With PET-OMat-S (machine-learned potential), we obtain for Hf<sub>2</sub>NbC<sub>3</sub> in P-3m1, No. 164 a lowest optical phonon at the zone centre (negative if imaginary) of 117.4 cm⁻¹.
With DFT-r2SCAN, we obtain for Mg<sub>2</sub>Ag<sub>6</sub>B in Fm-3m, No. 225 a volume of 16.8 Å³ per atom.
Calculations on TlInCl<sub>2</sub>F<sub>4</sub> in C2/m, No. 12 with r2SCAN+D3(BJ)-ATM (remark: without LO-TO splitting) yield a top optical phonon of 480 cm⁻¹.
With DFT-r2SCAN, we obtain for RbIrSe<sub>2</sub> in R-3m, No. 166 (on the lattice of KIrSe2) a lowest optical phonon at the zone centre (negative if imaginary) of 85.55 cm⁻¹.
With optB86b-vdW, we obtain for NiAs-type CrTe a density of states within about 0.2 eV of the Fermi level of 0.682 states/eV per atom, a spin polarisation near the Fermi level of 39.49 % and a largest spin moment on one atom of 3.422 μB. In the lab, it shows an ordered moment of 2.45 μB (NiAs type, for Cr).
Calculations on ScTiN in P-6m2, No. 187 with DFT-PBEsol yield a resistivity at 300 K of 26.5 μΩ cm.
Calculations on CaMgZn<sub>2</sub>Al in I-4m2, No. 119 (-1.5% biaxial strain in the (001) plane) with PET-OMat-S (machine-learned potential) yield a volume of 20.7 Å³ per atom.
With DFT-HSE06, we obtain for rhombohedral perovskite LaGaO<sub>3</sub> (-3% uniaxial strain along [0001]) a theoretical smallest direct gap of 5.561 eV. As measured, unstrained LaGaO3 (orthorhombic perovskite, Pnma) has a band gap of 4.4 eV.
Calculations on BaGd<sub>2</sub>O<sub>3</sub> in C2/m, No. 12 with HISS yield a volume of 16.3 Å³ per atom.
Calculations on F6 Na1 Ru1 in R3̄ (ε_biax = +0.5% in the (0001) plane) with DFT-HSE06 (remark: doubtful: it relaxed to a cell whose proportions differ from the given one's by over 8%) yield a net moment of 0.38 μB per atom.
Calculations on Sr<sub>2</sub>CaSbBr<sub>2</sub>Cl in P4/mmm, No. 123 with DFT-PBEsol yield a mean electronic relative permittivity of 4.945 and a long-wavelength refractive index (mean over directions) of 2.224.
Calculations on BaPdO<sub>3</sub> in P6<sub>3</sub>mc, No. 186 (-1.2% uniaxial strain along [11-20]) with DFT-r2SCAN yield a static permittivity of 14.9.
With PET-MAD-S 1.6 (machine-learned potential), we obtain for cubic Na3Sb in Fm-3m (+0.75% biaxial strain in the (001) plane) a volume of 25.8 Å³ per atom. In the lab, unstrained Na3Sb (P63/mmc) shows a volume of 29.48 Å³/atom (diffraction).
With mBEEF, we obtain for ScZn3GaS6 in R3m a theoretical band gap of 0.00 eV.
With DFT-r2SCAN, we obtain for FeSi-type RuGe (-3% uniaxial strain along [001], other dimensions held) (remark: without LO-TO splitting) a top optical phonon of 313 cm⁻¹.
With HSE06+D3(BJ), we obtain for V3MoS5Se3 in P3m1 a net moment of 0.25 μB per atom.